orthorhombic Co4Pd3Ni (Amm2), -2% biaxial strain in the (001) plane by DFT (PBEsol) => electronic DOS in a window of about ±0.2 eV centered on the Fermi energy 0.984 states/eV per atom, spin polarisation of the electronic states near the Fermi level -70.02 %, maximum local spin moment 1.805 Bohr magnetons, direction-averaged in-plane stress σip (positive for tension) -7.446 GPa
AlCu (Pm-3m), on the lattice of TiCu by DFT (LDA) => electronic DOS in a window of about ±0.2 eV centered on the Fermi energy 0.367 states/eV per atom, Fermi-surface average of vF 9.453 10⁵ m/s
ZrTa2W2C5 (Imm2) by TPSS => electronic DOS in a window of about ±0.2 eV centered on the Fermi energy 0.410 states/eV per atom
NiAs-type MoN (P63/mmc) by DFT (r2SCAN) => electronic DOS in a window of about ±0.2 eV centered on the Fermi energy 0.462 states/eV per atom, Fermi-surface average of vF 7.178 10⁵ m/s
monoclinic MoReSe4 (Cm) by optB88-vdW => electronic DOS in a window of about ±0.2 eV centered on the Fermi energy 0.497 states/eV per atom
SnCl5, sheet by DFT (r2SCAN) => electronic DOS in a window of about ±0.2 eV centered on the Fermi energy 0.729 states/eV per atom
monoclinic ZrTi3Si4 (Pm) by RPBE => electronic DOS in a window of about ±0.2 eV centered on the Fermi energy 0.325 states/eV per atom
rhombohedral Fe4Mn (R-3m), at 4.5 GPa by vdW-DF-cx => electronic DOS in a window of about ±0.2 eV centered on the Fermi energy 1.618 states/eV per atom, spin polarisation of the electronic states near the Fermi level -2.12 %, maximum local spin moment 0.784 Bohr magnetons
tetragonal MgCdTe2 (P4/mmm) by revPBE => electronic DOS in a window of about ±0.2 eV centered on the Fermi energy 0.225 states/eV per atom, Fermi-surface average of vF 4.270 10⁵ m/s
A15 V3Ga (Pm-3n) by DFT (PBE) => electronic DOS in a window of about ±0.2 eV centered on the Fermi energy 1.814 states/eV per atom, spin polarisation of the electronic states near the Fermi level -4.55 %, maximum local spin moment 0.185 Bohr magnetons
cubic RuSi2 (Fm-3m) by DFT (PBE) => electronic DOS in a window of about ±0.2 eV centered on the Fermi energy 0.780 states/eV per atom, Fermi-surface average of vF 5.345 10⁵ m/s
tetragonal NbTiN2 (P4/mmm), on the lattice of HfTiN2 by DFT (r2SCAN) => electronic DOS in a window of about ±0.2 eV centered on the Fermi energy 0.468 states/eV per atom, Fermi-surface average of vF 7.889 10⁵ m/s, modulus of rigidity (Hill average) 148.6 GPa, polycrystalline Young's modulus (Hill) 372.0 GPa, second-order elastic constant C11 438.5 GPa, second-order elastic constant C12 194.9 GPa
orthorhombic W2CoAg (Pmmm), on the lattice of Ru2CoAg by DFT (PBEsol) => electronic DOS in a window of about ±0.2 eV centered on the Fermi energy 0.820 states/eV per atom, Fermi-surface average of vF 3.005 10⁵ m/s, maximum local spin moment 0.000 Bohr magnetons
Ni3AgCuIn (P-6m2) by DFT (PBEsol) (remark: doubtful) => electronic DOS in a window of about ±0.2 eV centered on the Fermi energy 0.644 states/eV per atom
orthorhombic TaNbCN (Pmm2), +1% uniaxial strain along [010] by DFT (PBE) => electronic DOS in a window of about ±0.2 eV centered on the Fermi energy 0.538 states/eV per atom, strain-induced change in total energy 2.532 meV/atom, uniaxial stress (tension positive) 7.314 GPa
cubic Ti3AlN4 (Pm-3m) by rSCAN => electronic DOS in a window of about ±0.2 eV centered on the Fermi energy 0.377 states/eV per atom
MAB phase Mo2AlB2 (Cmmm) by DFT (PBE) => electronic DOS in a window of about ±0.2 eV centered on the Fermi energy 0.387 states/eV per atom
orthorhombic Mg6PdSb (Amm2) by DFT (LDA) => electronic DOS in a window of about ±0.2 eV centered on the Fermi energy 0.425 states/eV per atom
orthorhombic AuO2 (Fmmm), +1.5% biaxial strain in the (001) plane by rev-vdW-DF2 => electronic DOS in a window of about ±0.2 eV centered on the Fermi energy 0.816 states/eV per atom, Fermi-surface average of vF 2.371 10⁵ m/s, strain-induced change in total energy 3.528 meV/atom, direction-averaged in-plane stress σip (positive for tension) 2.450 GPa
LiOsO3 (R-3c), +1.5% biaxial strain in the (0001) plane by DFT (PBE) => electronic DOS in a window of about ±0.2 eV centered on the Fermi energy 0.536 states/eV per atom, strain-induced change in total energy 3.597 meV/atom, direction-averaged in-plane stress σip (positive for tension) 4.077 GPa
trigonal IrAgCu (P3m1) by RPBE => electronic DOS in a window of about ±0.2 eV centered on the Fermi energy 0.731 states/eV per atom
trigonal IrRh (P-3m1), on the lattice of IrPt by vdW-DF-cx => electronic DOS in a window of about ±0.2 eV centered on the Fermi energy 1.536 states/eV per atom
trigonal PbGe2SnTe5 (P3m1), -1% biaxial strain in the (0001) plane by rev-vdW-DF2 (remark: doubtful) => electronic DOS in a window of about ±0.2 eV centered on the Fermi energy 0.501 states/eV per atom
tetragonal OsTcO6 (P4/mmm), +1.5% uniaxial strain along [001] by DFT (PBE) => electronic DOS in a window of about ±0.2 eV centered on the Fermi energy 0.304 states/eV per atom
ReSeTe, two-dimensional crystal by DFT (PBEsol) => electronic DOS in a window of about ±0.2 eV centered on the Fermi energy 0.878 states/eV per atom
NbCr2MoP4 (Pm), at 6 GPa by DFT (PBE) => electronic DOS in a window of about ±0.2 eV centered on the Fermi energy 0.598 states/eV per atom, spin polarisation of the electronic states near the Fermi level 8.87 %, maximum local spin moment 1.974 Bohr magnetons
monoclinic Ru2Rh (C2/c), -2.4% uniaxial strain along [001] by rVV10 => electronic DOS in a window of about ±0.2 eV centered on the Fermi energy 0.883 states/eV per atom
trigonal VSnS4 (P-3m1) by DFT (LDA) (remark: doubtful) => electronic DOS in a window of about ±0.2 eV centered on the Fermi energy 0.338 states/eV per atom, spin polarisation of the electronic states near the Fermi level 69.28 %
half-Heusler MnPdSb (F-43m) by optB86b-vdW => electronic DOS in a window of about ±0.2 eV centered on the Fermi energy 0.283 states/eV per atom, Fermi-surface average of vF 7.747 10⁵ m/s, spin polarisation of the electronic states near the Fermi level 59.69 %, maximum local spin moment 3.850 Bohr magnetons; vs measured: ordered moment 3.95 μB (for Mn, XMCD sum rules)
cubic TiN (Fm-3m), on the lattice of ZrN by AM05 => electronic DOS in a window of about ±0.2 eV centered on the Fermi energy 0.574 states/eV per atom, Fermi-surface average of vF 5.592 10⁵ m/s
tetragonal SnP by DFT (r2SCAN) => electronic DOS in a window of about ±0.2 eV centered on the Fermi energy 0.234 states/eV per atom, Fermi-surface average of vF 14.28 10⁵ m/s
tetragonal NiAgCu2 (I-4m2), +2.4% uniaxial strain along [110], other dimensions held by DFT (PBEsol) => electronic DOS in a window of about ±0.2 eV centered on the Fermi energy 0.477 states/eV per atom, Fermi-surface average of vF 5.635 10⁵ m/s, strain-induced change in total energy 4.806 meV/atom, uniaxial stress (tension positive) 5.209 GPa